Compound, Space group, observed, Theory, Volume [Å³/atom]
Be2SiO4, Imma, Be2SiO4 (R-3): volume 8.82 Å³/atom (diffraction), r2SCAN meta-GGA, 7